How well do first-principles methods describe NaAuC2 (P4/mmm)?

### Highest zone-center phonon (calculated without LO-TO splitting)
| source | value | notes |
|---|---|---|
| PBEsol | 2002 cm⁻¹ | calculated |
| expt. | 1997 cm⁻¹ | powder, Raman |